{"compound": "Co2B", "space_group": "I4/mcm", "system": "+3% biaxial strain in the (001) plane", "method": "GGA-PBE", "atomic volume [Å3/atom]": 8.9, "lab value": "unstrained Co2B (I4/mcm): volume = 8.85 Å³/atom (diffraction)"}
{"compound": "HfZr2Nb2N5", "space_group": "R3m", "method": "PET-MAD-S 1.6 (machine-learned potential)", "atomic volume [Å3/atom]": 11.5}
{"compound": "CdSe (cadmium selenide)", "space_group": "P-6m2", "method": "r²SCAN+D3(BJ)", "atomic volume [Å3/atom]": 23.2, "lab value": "CdSe (P63mc): volume = 28.05 Å³/atom (diffraction)"}
{"compound": "H2YGaO4", "space_group": "Pm", "system": "biaxially strained by -3% in the (001) plane", "method": "PET-MAD-S 1.6 (machine-learned potential)", "atomic volume [Å3/atom]": 9.3}
{"compound": "ordered AlSe0.75S0.25", "space_group": "P3m1", "system": "biaxially strained by -1% in the (0001) plane", "method": "PBE+D3(BJ)", "atomic volume [Å3/atom]": 23.3}
{"compound": "ordered Hf0.5Zr0.5Se2", "space_group": "I-4m2", "method": "PET-OMat-S (machine-learned potential)", "atomic volume [Å3/atom]": 27.1}
{"compound": "W2TiVO8", "space_group": "Pmmm", "system": "biaxially strained by -1.5% in the (001) plane", "method": "GGA-PBE", "remark": "doubtful", "atomic volume [Å3/atom]": 10.6}
{"compound": "KBiS2", "space_group": "Imma", "method": "r²SCAN", "atomic volume [Å3/atom]": 26.4, "lab value": "KBiS2 (R-3m): volume = 27.18 Å³/atom (293 K, diffraction)"}
{"compound": "W3Mo5N8", "space_group": "P-6m2", "method": "r²SCAN", "atomic volume [Å3/atom]": 10.1}
{"compound": "Hg5Se4Te", "space_group": "I-4m2", "system": "+1% uniaxial strain along [001]", "method": "GGA-PBEsol", "atomic volume [Å3/atom]": 30.0}
{"compound": "ordered Cs0.5Rb1.5Se3", "space_group": "Cm", "method": "PET-MAD-S 1.6 (machine-learned potential)", "atomic volume [Å3/atom]": 35.5}
{"compound": "Pb2BiNbO6", "space_group": "P4/mmm", "method": "GGA-PBEsol", "atomic volume [Å3/atom]": 15.0}